With PBEsol, we obtain for rock-salt ScBi in Fm-3m a volume of 26.2 Å³ per atom.

With PBE, we obtain for Li6NBr3 in I4/m (started as I4/m) a volume of 18.0 Å³ per atom. In the lab, Li6NBr3 (Fm-3m) shows a volume of 17.59 Å³/atom (diffraction).

With PET-OMat-S (machine-learned potential), we obtain for Ni2FeMn in Cmmm a volume of 11.6 Å³ per atom.

Calculations on TaHfC2 in Cm with r2SCAN yield a volume of 11.7 Å³ per atom.

With PW91, we obtain for Fe in I4/mmm a volume of 10.6 Å³ per atom. As measured, Fe (Im-3m) has a volume of 11.64 Å³/atom (10 K, diffraction).

With EAM (force field), we obtain for Ni2Co4MoTa in Amm2 (-0.8% biaxial strain parallel to (010)) a volume of 12.1 Å³ per atom.

With PBEsol, we obtain for NiAl in Pnma a volume of 11.9 Å³ per atom. Experimentally, NiAl (Pm-3m) has a volume of 11.96 Å³/atom (diffraction).

With optB86b-vdW, we obtain for Sn2SSe3 in P3m1 a volume of 24.2 Å³ per atom.

Calculations on TiNF in F-43m with vdW-DF-C09 yield a volume of 9.7 Å³ per atom.

With optB88-vdW, we obtain for TiHf2SiO8 in I-4m2 a volume of 11.4 Å³ per atom.

Calculations on wurtzite BN with PBE yield a volume of 6.0 Å³ per atom. Experimentally, BN (F-43m) has a volume of 5.91 Å³/atom (diffraction).

Calculations on W2S3Se in P-3m1 (P-3m1 chemical order, 20% hetero-pairs) with GFN1-xTB (tight binding) yield a volume of 17.4 Å³ per atom.

With MACE-MPA-0 (machine-learned potential), we obtain for In3Cu5O4 in Pm (at 4.5 GPa) a volume of 14.7 Å³ per atom.

With r2SCAN, we obtain for Sn3SiGe2N6 in C2/m a volume of 12.1 Å³ per atom.

With r2SCAN, we obtain for TiZr3O6Se2 in Pm (P = 3 GPa) a volume of 14.7 Å³ per atom.

With PBE+D3(BJ), we obtain for Mg2ZnO3 in P-3m1 a volume of 9.6 Å³ per atom.

With PBE, we obtain for TiGe in P4/nmm a volume of 16.6 Å³ per atom.

Calculations on Li3CsS2 in P-3m1 with PW91 yield a volume of 33.9 Å³ per atom.

With PBEsol, we obtain for NaScHf2O6 in Pmm2 (at 4.5 GPa) a volume of 13.0 Å³ per atom.

With rev-vdW-DF2, we obtain for GaB3N3P in P-6m2 a volume of 13.6 Å³ per atom.

Calculations on NbP in I4_1md with PBEsol yield a volume of 15.5 Å³ per atom.

Calculations on InAuBaAs2 in P3m1 (uniaxially strained by -3% along [0001]) with MACE-MPA-0 (machine-learned potential) yield a volume of 28.0 Å³ per atom.

With GFN1-xTB (tight binding), we obtain for MoWS2Se2 in Cm a volume of 18.2 Å³ per atom.

Calculations on Mo3WS4Se4 in P3m1 (+2.4% biaxial strain parallel to (0001)) with PBE+D3(BJ) yield a volume of 19.2 Å³ per atom.

With LDA, we obtain for GeSi3O8 in C2 a volume of 12.9 Å³ per atom.

With PBEsol, we obtain for WTeS6 in P4/mmm a volume of 28.7 Å³ per atom.

With MACE-MPA-0 (machine-learned potential), we obtain for NbVO4 in I-4m2 (+0.5% biaxial strain parallel to (001)) a volume of 12.9 Å³ per atom.

Calculations on ZrAl2SrO6 in R32 (P = 4.5 GPa) with PET-OMat-S (machine-learned potential) yield a volume of 10.3 Å³ per atom.

Calculations on alpha-SnTe with LDA yield a volume of 30.4 Å³ per atom. When SnTe (Fm-3m) is measured, the volume is 31.55 Å³/atom (diffraction).

Calculations on anatase-type SnO2 with LDA yield a volume of 13.3 Å³ per atom. In the lab, SnO2 (P42/mnm) shows a volume of 11.97 Å³/atom (diffraction).

With PBEsol, we obtain for Al2Hf4CN in P-3m1 (+1.5% biaxial strain parallel to (0001)) a volume of 16.1 Å³ per atom.

Calculations on Cu3InO2 in R-3m (P = 7.5 GPa) with PBEsol yield a volume of 13.9 Å³ per atom.